First-principles data

- InGaO3 (R-3), (0001) biaxial strain, ε = -1.6%: MACE-MPA-0 (machine-learned potential) energy relative to the unstrained structure 6.568 meV/atom, average in-plane stress (tensile positive) -5.792 GPa
- CuCo2AlO4 (C2/m), (001) biaxial strain, ε = -0.75%: GGA-PBEsol volume 9.8 Å^3/atom
- NaLiPdH4 (I-4m2): PET-OMAD-S (machine-learned potential) K0 27 GPa
- Zr3Si3N8 (Pm): PET-MAD-S 1.6 (machine-learned potential) VRH shear modulus G 33.28 GPa, Young's modulus (Voigt–Reuss–Hill average) 93.95 GPa, Voigt-Reuss-Hill Poisson ratio ν_VRH 0.412, vL (polycrystal) 7.363 km s⁻¹, speed of sound (shear waves, polycrystal) 2.853 km s⁻¹, θD from the mean sound velocity 403.1 K
- LaScAl2O6 (R32): r²SCAN volume 10.3 Å^3/atom
- MnFePtCo (Pmmm): GGA-PBEsol magnetic moment 2.18 μB per atom
- Cd3SeTe2 (I-4m2): bond-order (force field) volume 31.7 Å^3/atom
- GdPtHgZn (F-43m): PET-OMat-S (machine-learned potential) volume 20.6 Å^3/atom
- BAl3N2P2 (Pm): PET-OMat-S (machine-learned potential) VRH shear modulus G 75.87 GPa, Young's modulus (Voigt–Reuss–Hill average) 191.5 GPa, Voigt-Reuss-Hill Poisson ratio ν_VRH 0.262, vL (polycrystal) 9.106 km s⁻¹, speed of sound (shear waves, polycrystal) 5.169 km s⁻¹, θD from the mean sound velocity 722.5 K
- ThIrAl (P-62m): GGA-PBEsol enthalpy of formation -0.93 eV/atom
- AuFeOS (R3m): rev-vdW-DF2 (remark: doubtful: the average over energy may be far from the value at the Fermi level itself, and can even change the other way) average DOS within approximately ±0.2 eV of the Fermi level 0.416 states/eV per atom, mean Fermi speed 2.885 10⁵ m/s, spin polarization near EF -26.10 %
- CuBiCl4 (R-3m): r²SCAN mass per unit volume 4.776 g/cm³, average nearest-neighbor distance ⟨dNN⟩ 2.422 angstrom, a 5.197 angstrom, c-axis length 18.48 angstrom, average distance from the Cl site to its first coordination shell 3.144 angstrom
- rhombohedral WS2: r2SCAN+rVV10 volume 18.1 Å^3/atom; vs experiment: volume = 17.74 Å³/atom (diffraction)
- B2 LiMg (Pm-3m): revPBE average DOS within approximately ±0.2 eV of the Fermi level 0.424 states/eV per atom, mean Fermi speed 9.185 10⁵ m/s
- SnSb2Te4, 2D slab: PET-OMat-S (machine-learned potential) softest optical mode frequency at q = 0 (negative if unstable) 29.96 cm-1
- TaSSe (P-6m2), using the ReSSe cell parameters: rev-vdW-DF2 average DOS within approximately ±0.2 eV of the Fermi level 0.897 states/eV per atom
- cubic HgTe (F-43m), +2.4% strain along the [001] axis, no transverse cell relaxation: revPBE+D3(BJ) energy relative to the unstrained structure 2.919 meV/atom, uniaxial stress (+ tensile, − compressive) 1.109 GPa
- Cr2O3 (R-3c): HSE calculated Eg 4.42 eV; vs experiment: band gap = 3.3 eV (mostly optical)
- Zn2SnGeO6 (R3), (0001) biaxial strain, ε = +2%: GGA-PBE a 5.319 angstrom, c-axis length 13.54 angstrom, mass per unit volume 6.278 g/cm³, average nearest-neighbor distance ⟨dNN⟩ 1.984 angstrom, shortest O nearest-neighbour distance 1.930 angstrom, first-shell O bond distance (max.) 2.369 angstrom
- Ag: LAK volume 19.4 Å^3/atom; vs experiment: volume = 17.05 Å³/atom (293 K, diffraction)
- γ-LiBO2: HSE06@PBE calculated Eg 9.20 eV; vs experiment: LiBO2 (P21/c): optical gap = 7.56 eV (vacuum-UV transmission cutoff)
- In2Se3, 2D slab: MS2 VBM depth below vacuum 6.44 eV
- LaCo3Si2 (P6/mmm): GGA-PBEsol volume 14.0 Å^3/atom
- Mn3Cu3HgAl5 (P4mm): WC average DOS within approximately ±0.4 eV of the Fermi level 0.494 states/eV per atom, spin polarization near EF -26.91 %, largest on-site spin moment 2.655 Bohr magnetons
- Hf2TiSe6, 2D slab, uniaxial strain of +1% parallel to the shortest primitive vector: r²SCAN calculated minimum direct energy gap 0.411 eV
- Sn2CGe (P-4m2): r²SCAN volume 21.9 Å^3/atom
- HfNbC2 (P4/mmm), +4.5% biaxial strain in the (001) plane: GGA-PBEsol (remark: without LO-TO splitting) highest optical phonon frequency at Γ 665 cm-1
- WMoS3Se (P3m1), (0001) biaxial strain, ε = -1.6%: PET-OMAD-S+D3(BJ) (machine-learned potential) volume 16.5 Å^3/atom
- ZrS2 (Fm-3m): GGA-PBEsol softest optical mode frequency at q = 0 (negative if unstable) 154.7 cm-1
- Mg2Cu3O5 (R3m): MACE-MPA-0 (machine-learned potential) (remark: without LO-TO splitting) highest optical phonon frequency at Γ 510 cm-1
- Pb2CGe (R3m): PET-MAD-S 1.6 (machine-learned potential) volume 25.3 Å^3/atom
- HfZrSi2 (P21/c): GGA-PBEsol shortest Hf nearest-neighbour distance 2.701 angstrom, first-shell Hf bond distance (max.) 2.886 angstrom